Simulation summary

According to GFN1-xTB (tight binding), Al₄As₃N [Amm2, orthorhombic] (remark: doubtful: it relaxed to a cell whose proportions differ from the given one's by over 8%) has a volume of 18.3 Å3/atom.

At the N12 level, Ge₂S₃SeSn₂ [Cm, monoclinic] shows a volume of 23.3 Å3/atom.

At the r²SCAN level, CdNaRbSe₂ [I-4m2, tetragonal] shows a volume of 29.4 Å3/atom.

At the HSE12 level, B₆HfSc₂ [P6/mmm, hexagonal] shows a volume of 9.9 Å3/atom.

At the PET-OMat-S (machine-learned potential) level, layered lithium niobite shows a volume of 9.9 Å3/atom. In experiments on it, the volume is 9.66 Å³/atom (diffraction).

According to GGA-PBEsol, Ba2Au2Zn [Immm] has a volume of 28.3 Å3/atom.

At the rVV10 level, AsFO [P-1, triclinic] (under an applied pressure of 8 GPa) shows a volume of 12.6 Å3/atom.

According to GGA-PBEsol, VZn2Al [P4/mmm] has a volume of 13.6 Å3/atom.

At the r²SCAN-L level, Mg5SSe4 [Immm] (at 4 GPa) shows a volume of 18.6 Å3/atom.

At the GGA-PBEsol level, Al4SiC4 [P63mc] (+3% uniaxial strain along [1-100]) shows a volume of 11.4 Å3/atom. In experiments on unstrained Al4SiC4 (P63mc), the volume is 11.20 Å³/atom (298 K, diffraction).

According to HISS, B₄InP₅ [R3m, rhombohedral] has a volume of 13.8 Å3/atom.

According to r²SCAN, Ti2Ni5Pd [C222] has a volume of 12.1 Å3/atom.

According to GGA-PBEsol, Ga₃Hf₅O₃Zr [Cm, monoclinic] has a volume of 15.1 Å3/atom.

According to LDA, ordered GeS₀.₂Se₀.₈ [C2/m, monoclinic] has a volume of 20.5 Å3/atom.

According to HSE, CHfInSc₂ [P4/mmm, tetragonal] (uniaxial [110] strain of +0.5%) has a volume of 18.5 Å3/atom.

At the HSE06+D3(BJ) level, BrI₅K₂Th [Cm, monoclinic] shows a volume of 43.8 Å3/atom.